N6TiW5 (P-31m) by PBE -> volume per atom 10.1 Å^3/atom
Sb (Pm-3m) by PBEsol -> volume per atom 28.6 Å^3/atom [observed: volume = 31.55 Å³/atom (diffraction)]
ordered Mg0.25Zn0.75Se (P3m1) by LDA -> volume per atom 22.6 Å^3/atom
N5Nb3V2 (I4/mmm), under biaxial strain of -1% in the (001) plane by PBEsol -> volume per atom 9.7 Å^3/atom